| Formula | Space group | Case | Theory | Remark | Result | observed |
|---|---|---|---|---|---|---|
| Zn2NF | R3m | - | DFT-PBEsol | - | electronic DOS in a window of about ±0.2 eV centered on the Fermi energy 0.160 states/eV per atom; mean Fermi velocity ⟨v_F⟩ 2.616 10⁵ m/s | - |
| LaNiSi | I41md | - | DFT-PBEsol | - | electronic DOS in a window of about ±0.2 eV centered on the Fermi energy 0.758 states/eV per atom | - |
| Si5C3Ge2 | I-4m2 | +1.6% biaxial strain in the (001) plane | DFT-PBE | - | electronic DOS in a window of about ±0.2 eV centered on the Fermi energy 0.195 states/eV per atom | - |
| monoclinic Cr3Se4 | C2/m | +2% axial strain in the [010] direction | DFT (LDA) | - | electronic DOS in a window of about ±0.2 eV centered on the Fermi energy 0.419 states/eV per atom; DOS spin polarization near E_F 52.07 %; maximum local spin moment 3.084 Bohr magnetons; elastic strain energy 2.400 meV/atom; uniaxial stress (+ tensile, − compressive) 2.098 GPa | unstrained Cr3Se4 (C2/m): ordered moment = 4 μB (for Cr, 4.2 K, Cr I site) |
| CoGe | R-3m | under biaxial strain of +0.5% in the (11-20) plane | rev-vdW-DF2 | - | electronic DOS in a window of about ±0.2 eV centered on the Fermi energy 0.843 states/eV per atom; mean Fermi velocity ⟨v_F⟩ 3.432 10⁵ m/s; DOS spin polarization near E_F -18.40 %; maximum local spin moment 0.240 Bohr magnetons | - |
| Ru3Pt | Pm-3m | - | DFT (LDA) | - | electronic DOS in a window of about ±0.2 eV centered on the Fermi energy 0.981 states/eV per atom; mean Fermi velocity ⟨v_F⟩ 5.954 10⁵ m/s | - |
| TiTa2N3 | I4/mmm | - | WC | - | electronic DOS in a window of about ±0.2 eV centered on the Fermi energy 0.427 states/eV per atom | - |
| Hf2Ti2NbN5 | I4mm | - | DFT-r2SCAN | - | electronic DOS in a window of about ±0.2 eV centered on the Fermi energy 0.339 states/eV per atom | - |
| HfPt5 | F-43m | at a pressure of 10 GPa | r2SCAN+rVV10 | - | electronic DOS in a window of about ±0.2 eV centered on the Fermi energy 0.477 states/eV per atom | - |
| ordered Ta1.5Nb1.5Si2 | Amm2 | under biaxial strain of +0.8% in the (001) plane | DFT-PBEsol | - | electronic DOS in a window of about ±0.2 eV centered on the Fermi energy 0.639 states/eV per atom | - |
| La2Ir2Ga3Sb3 | Cm | under biaxial strain of +2% in the (001) plane | rSCAN | - | electronic DOS in a window of about ±0.2 eV centered on the Fermi energy 0.316 states/eV per atom | - |
| ZrCl3 | P63/mcm | under biaxial strain of +1.6% in the (0001) plane | DFT (LDA) | doubtful: the k-points may have missed a band edge, or a crossing of bands | electronic DOS in a window of about ±0.2 eV centered on the Fermi energy 0.358 states/eV per atom | - |
| WReS3Te | - | sheet | r2SCAN+SOC | - | electronic DOS in a window of about ±0.2 eV centered on the Fermi energy 0.500 states/eV per atom | - |
| ZrMoSe4 | P-6m2 | in the unit cell of ZrMoS4 | rev-vdW-DF2 | - | electronic DOS in a window of about ±0.2 eV centered on the Fermi energy 0.250 states/eV per atom | - |
| ordered Si1.5Ge0.5C | Imm2 | +1.6% axial strain along [100] at fixed cross-section | DFT-PBEsol | - | electronic DOS in a window of about ±0.2 eV centered on the Fermi energy 0.129 states/eV per atom; uniaxial stress (+ tensile, − compressive) 3.737 GPa | - |
| GaAl2 | C2/c | - | PW91 | - | electronic DOS in a window of about ±0.2 eV centered on the Fermi energy 0.382 states/eV per atom | - |
| body-centered cubic Ta | - | - | DFT-PBEsol | - | electronic DOS in a window of about ±0.2 eV centered on the Fermi energy 1.354 states/eV per atom; mean Fermi velocity ⟨v_F⟩ 5.890 10⁵ m/s; Drude plasma energy ħω_p averaged over directions 8.748 eV; direction-averaged ρλ 4.274 10⁻¹⁶ Ω m² | plasma energy = 7.2 eV (295 K, Drude fit) |
| Mn6O | P-31m | +1.5% axial strain in the [0001] direction | DFT-PBE | - | electronic DOS in a window of about ±0.2 eV centered on the Fermi energy 1.189 states/eV per atom | - |
| CdSnO2 | P-6m2 | - | DFT (LDA) | - | electronic DOS in a window of about ±0.2 eV centered on the Fermi energy 0.227 states/eV per atom | - |
| Pd6GeSi2 | P-6 | - | DFT-r2SCAN | doubtful: the k-mesh, or the interpolation on it, may be too coarse | electronic DOS in a window of about ±0.2 eV centered on the Fermi energy 0.213 states/eV per atom | - |
| PtAl7 | Cmmm | in the unit cell of NiAl7 | DFT-PBEsol | doubtful: the k-mesh, or the interpolation on it, may be too coarse | electronic DOS in a window of about ±0.2 eV centered on the Fermi energy 0.346 states/eV per atom | - |
| ordered Ta0.5Nb0.5P | Pmm2 | under biaxial strain of -1.5% in the (010) plane | DFT (LDA) | - | electronic DOS in a window of about ±0.2 eV centered on the Fermi energy 0.113 states/eV per atom | - |
| HfWNi2 | Pmmm | - | DFT-PBEsol | - | electronic DOS in a window of about ±0.2 eV centered on the Fermi energy 0.959 states/eV per atom; mean Fermi velocity ⟨v_F⟩ 3.644 10⁵ m/s | - |
| Ga2NAs | R3m | in the unit cell of Ga2NP | PBE+D2 | - | electronic DOS in a window of about ±0.2 eV centered on the Fermi energy 0.121 states/eV per atom | - |
| In2BP2As | P3m1 | - | DFT-r2SCAN | - | electronic DOS in a window of about ±0.2 eV centered on the Fermi energy 0.047 states/eV per atom; G_VRH 20.15 GPa; Young's modulus (Voigt–Reuss–Hill average) 55.39 GPa; C11 84.17 GPa; C12 70.25 GPa; C13 45.65 GPa | - |
| ordered Ba0.5Sr0.5PbO3 | P4/mmm | - | DFT-PBEsol | - | electronic DOS in a window of about ±0.2 eV centered on the Fermi energy 0.267 states/eV per atom | - |
| alpha-ThSi2-type SrSi2 | - | under biaxial strain of +3% in the (110) plane, other dimensions fixed | DFT-PBEsol | - | electronic DOS in a window of about ±0.2 eV centered on the Fermi energy 0.336 states/eV per atom | - |
| TiSe2 | - | sheet, biaxial strain ε_∥ = -2% | DFT-PBE | - | electronic DOS in a window of about ±0.2 eV centered on the Fermi energy 0.318 states/eV per atom; elastic strain energy 7.371 meV/atom; mean in-plane stress (σ_xx + σ_yy)/2 (negative in compression) -1.471 N/m | - |
| CuBiO2 | R-3m | - | DFT-r2SCAN | doubtful | electronic DOS in a window of about ±0.2 eV centered on the Fermi energy 0.082 states/eV per atom | - |
| YPb3 | Pm-3m | - | vdW-DF-cx | doubtful | electronic DOS in a window of about ±0.2 eV centered on the Fermi energy 0.544 states/eV per atom; mean Fermi velocity ⟨v_F⟩ 6.025 10⁵ m/s | - |
| ZrW2TiSi4 | Pm | - | DFT-PBEsol | - | electronic DOS in a window of about ±0.2 eV centered on the Fermi energy 0.649 states/eV per atom | - |
| Li2Si | R-3m | -3% uniaxial strain along [0001], other dimensions held | DFT-PBEsol | - | electronic DOS in a window of about ±0.2 eV centered on the Fermi energy 0.192 states/eV per atom; elastic strain energy 4.953 meV/atom; uniaxial stress (+ tensile, − compressive) -3.350 GPa | - |